GaCu3Y2Ge4 (C222, No. 21), Ag replacing Cu (4-fold site), 1 in 9 by DFT-HSE06 => DOS within ~0.4 eV of EF 0.159 states/eV per atom
AgNi2Ti2 (P4/mbm, No. 127) by GAM => DOS within ~0.4 eV of EF 1.057 states/eV per atom
ordered CuAlSTe0.25Se0.75 (Pm, No. 6) by DFT-HSE06 => calculated electronic band gap 0.81 eV
Heusler InAg2Y by DFT-r2SCAN => V/N 21.0 A^3/atom; vs measured: volume = 20.66 Å³/atom (diffraction)
Al2Se3 (Cmc2_1, No. 36) by optB88-vdW => harmonic average of the effective mass of holes over crystal directions 0.609 m_e
α-TeO2 (P4_12_12, No. 92), (101) surface plane, 8.1 Å film by DFT-r2SCAN => ionization potential (IP) 6.29 eV
Pt2IrS6 (C2/m, No. 12), atomically thin sheet, 2 layers by HSE06+D3(BJ) => WF 6.57 eV
K2Mo2O7 (P-1), S substituting for O (site 3 of 7), 1 in 28 by DFT-r2SCAN => calculated maximum bandgap in the neighbourhood of the Fermi energy 2.720 eV, calculated energy of the lowest unoccupied state relative to the highest occupied state 2.720 eV
Cr2GaC MAX phase (P63/mmc), Sb substituting for Ga, 1 in 8 by HISS => DOS within ~0.4 eV of EF 0.271 states/eV per atom, DOS spin polarization near EF -4.00 %, cell spin magnetic moment 39.99 μ_B, largest single-site spin moment (m_max) 2.616 μ_B
Zn2MgS2Se (Imm2, No. 44) by PET-OMat-S (machine-learned potential) (remark: without LO-TO splitting) => highest phonon wavenumber at q = 0 (without LO–TO splitting) 354 1/cm
Ga6NP2As3 (Pm, No. 6), Al replacing Ga (site 6 of 6), 1 in 12 by r²SCAN+rVV10+SOC => ΔE_sub -0.34 eV
Sc3Cu2Zn (P4/mmm), Pd substituting for Cu, 25% Pd by DFT-PBEsol => DOS within ~0.4 eV of EF 0.804 states/eV per atom
ordered HfTaS1.5Se2.5 (Pm, No. 6), atomically thin sheet, 1 layer by rev-vdW-DF2 => DOS within ~0.2 eV of EF 0.433 states/eV per atom
Cd2AgCu3I8 (C2, No. 5) by DFT-PBEsol => electron band mass 0.21 m_e
NaMnCl3 (R-3), neutral Cl interstitial, 30-atom cell by DFT-PBEsol => cell spin magnetic moment 29 μ_B, largest single-site spin moment (m_max) 4.432 μ_B
Al3Zn2Y3 (Cmcm, No. 63), neutral Al-on-Y antisite defect (next to 5 Al, 6 Y and 4 Zn), 48-atom cell by DFT-HSE06 => DOS within ~0.4 eV of EF 0.478 states/eV per atom